KHo2CuSe4 in Cmcm by r²SCAN+rVV10 => volume 24.8 Å³/atom; vs measured: volume 25.16 Å³/atom (diffraction)